Calculated properties

compound  symmetry  system  functional  remark  result  observed
AlSc4InN6  C2/m  -  DFT-PBEsol  -  electron band mass 0.40 m_0  -
CsPbI2Br  Pmmm  relaxed from P21/m  PBE0@PBE  -  calculated energy gap 3.52 eV  -
scandium lanthanum nitride (Sc3LaN)  Pm-3m  -  PET-OMat-S (machine-learned potential)  without LO-TO splitting  highest Γ-point phonon frequency 246 cm^-1  -
NbAl intermetallic  P4/mmm  -  PET-OMat-S (machine-learned potential)  -  c11 300.9 GPa; c12 42.54 GPa; c13 106.2 GPa; c33 192.1 GPa; c44 88.80 GPa  -
GaAl5PAs5  P3m1  -  SevenNet-l3i5 (machine-learned potential)  without LO-TO splitting  highest Γ-point phonon frequency 317 cm^-1  -
Cd2ZnSSe2  I-4m2  -  MACE-MPA-0 (machine-learned potential)  -  volume per atom 26.7 Å³ per atom  -
ordered Hf0.5Zr0.5Si2  Amm2  with the lattice vectors of HfTiSi4  DFT-PBE  -  D(E) averaged from about 0.2 eV below to about 0.2 eV above EF 0.197 states/eV per atom  -
CoPd intermetallic  P-3m1  -  LAK  -  net spin moment 1.16 Bohr magnetons per atom  CoPd (alloy, Fm-3m): saturation moment per atom 1.165 μB (magnetic induction)